Simulation summary

Calculations on monoclinic Sr2Pb3GeSb3As (Cm, monoclinic) with MACE-MPA-0 (machine-learned potential) yield a bulk modulus of 30 GPa. As measured, unstrained ZnS (2H, P63mc) has a band gap of 3.91 eV (2 K, gap at Gamma). Calculations on wurtzite zinc sulfide ([0001], [11-20] shear strain component = +1.5%) with r2SCAN yield a calculated smallest direct gap of 2.778 eV. With evGW@r2SCAN, we obtain for triclinic NiO2F2 (P-1, triclinic) a calculated smallest direct gap of 3.384 eV. Measurements on NaAlO2 (Pna21) find a formation enthalpy of -273 kcal/mol (298 K). With WC, we obtain for α-sodium aluminate a formation energy of -2.61 eV/atom. With rVV10, we obtain for hexagonal HfReSe2Te2 (P-6m2, hexagonal) a formation energy of -0.24 eV/atom. Measurements on TiS2 (C2/m) find a volume of 39.12 Å³/atom (diffraction). With r2SCANh, we obtain for monoclinic titanium disulfide (P21/c, monoclinic) a volume of 17.8 Å³/atom. Calculations on trigonal In2Ga3AlN6 (P3m1, trigonal) with PBEsol yield an electron effective mass of 0.12 m_e. With SevenNet-0 (machine-learned potential), we obtain for AuCd-type NbPt (uniaxial strain ∥ [001]: +1.6%, transverse dimensions constant) (remark: without LO-TO splitting) a highest zone-center phonon of 178 cm-1. Calculations on rhombohedral Pb3GeSe4 (R-3m, rhombohedral) with PET-MAD-S 1.6 (machine-learned potential) (remark: without LO-TO splitting) yield a highest zone-center phonon of 176 cm-1. With HSE06, we obtain for tetragonal CaLa2GeN (P4/mmm, tetragonal) (lattice parameters set to CaLa2SnN values) a density of states within about 0.2 eV of the Fermi level of 0.346 states/eV per atom. Calculations on CaZrSiGeO7 (P1) with PBEsol yield a static dielectric constant of 11.2. Calculations on rhombohedral Ta2MoN3 (R32, rhombohedral) with PBEsol yield a longitudinal speed of sound in a polycrystal of 7.018 km/s, a transverse speed of sound in a polycrystal of 4.040 km/s and an elastic Debye temperature of 612.1 K. Calculations on Sr6Bi3IBr2 (C2/m) with MACE-MPA-0 (machine-learned potential) (remark: without LO-TO splitting) yield a highest zone-center phonon of 121 cm-1. With r2SCAN, we obtain for D022 VNi3 (+0.75% (001) biaxial strain) a lowest optical phonon at the zone centre (negative if imaginary) of 211.2 cm⁻¹. With LDA, we obtain for tetragonal Pb5SSe3Te (I4mm, tetragonal) a volume of 28.3 Å³/atom. With revTPSS, we obtain for cubic ZrRuTe (F-43m, cubic) (+2.4% axial strain in the [111] direction) an energy relative to the unstrained cell of 5.851 meV/atom and a uniaxial stress, positive in tension of 3.816 GPa. With r2SCAN, we obtain for FrLaO2 (P63/mmc) a volume of 21.9 Å³/atom. Calculations on W3P (Pm-3n) with r2SCAN yield a volume of 14.7 Å³/atom. Calculations on SiO2 (C2) (-2.4% biaxial strain in the (010) plane, other dimensions held) with HSE06 yield a lowest optical phonon at the zone centre (negative if imaginary) of 39.06 cm⁻¹. With PBEsol, we obtain for tetragonal AgCd2GaSe4 (I-42m, tetragonal) a formation energy of -0.49 eV/atom. With PBEsol, we obtain for tetragonal MoRh2Zn (I4/mmm, tetragonal) a lowest optical phonon at the zone centre (negative if imaginary) of 143.7 cm⁻¹, a resistivity from phonons at 300 K (in the basal plane) of 21.52 μΩ cm, a resistivity from phonons at 300 K (along c) of 24.57 μΩ cm, an electron-phonon coupling constant λ of 0.345 and an electrons' mean free path at 300 K of 6.641 nm. Calculations on rhombohedral FeAuF6 (R-3, rhombohedral) (-1.6% (10-10) biaxial strain) with MACE-MPA-0 (machine-learned potential) (remark: without LO-TO splitting) yield a highest zone-center phonon of 619 cm-1. Calculations on trigonal TlInS (P3m1, trigonal) with r2SCAN yield a density of 6.848 g/cm³, a mean distance to the nearest neighbour of 2.852 Å, a mean distance from In to its 3 nearest neighbours of 2.720 Å and a mean distance from Tl to its 3 nearest neighbours of 3.115 Å. With MACE-MPA-0 (machine-learned potential), we obtain for monoclinic Na2Li2TiO4 (C2/m, monoclinic) (remark: without LO-TO splitting) a highest zone-center phonon of 594 cm-1. Calculations on ReAlPb (P4/nmm) with PBEsol yield a volume of 18.9 Å³/atom. In the lab, unstrained Tl3VSe4 (I-43m) shows a highest zone-centre phonon of 365.9 cm⁻¹ (300 K, Raman). With PBEsol, we obtain for cubic Tl3VSe4 (I-43m, cubic) (+3% (111) biaxial strain) (remark: without LO-TO splitting) a highest zone-center phonon of 372 cm-1. Calculations on Mg2CdZnO4 (P-4m2) (-1% uniaxial strain along [001]) with PBEsol yield a static dielectric constant of 8.0. With r2SCAN+rVV10, we obtain for SnSTe (C2/m) (remark: without LO-TO splitting) a highest zone-center phonon of 286 cm-1. Calculations on hexagonal vanadium diboride with PBEsol yield a density of states within about 0.4 eV of the Fermi level of 0.388 states/eV per atom, a Drude plasma energy (mean over directions) of 6.166 eV, a Drude plasma energy (in the basal plane) of 5.883 eV, a Drude plasma energy (along c) of 6.696 eV, a resistivity times mean free path, ρλ (mean over directions) of 7.102 10⁻¹⁶ Ω m² and a resistivity times mean free path, ρλ (in the basal plane) of 7.582 10⁻¹⁶ Ω m². Calculations on Ba2La2O2Se3 (C2/m) with HSE06 yield a formation energy of -2.68 eV/atom. With r2SCAN, we obtain for Mg8Te7O (P3m1) a volume of 29.7 Å³/atom. With PBEsol, we obtain for tetragonal HfNi6Sn (P4/mmm, tetragonal) a lowest optical phonon at the zone centre (negative if imaginary) of 116.3 cm⁻¹, a resistivity from phonons at 300 K (in the basal plane) of 17.48 μΩ cm, a resistivity from phonons at 300 K (along c) of 19.61 μΩ cm, an electron-phonon coupling constant λ of 0.083 and an electrons' mean free path at 300 K of 18.86 nm.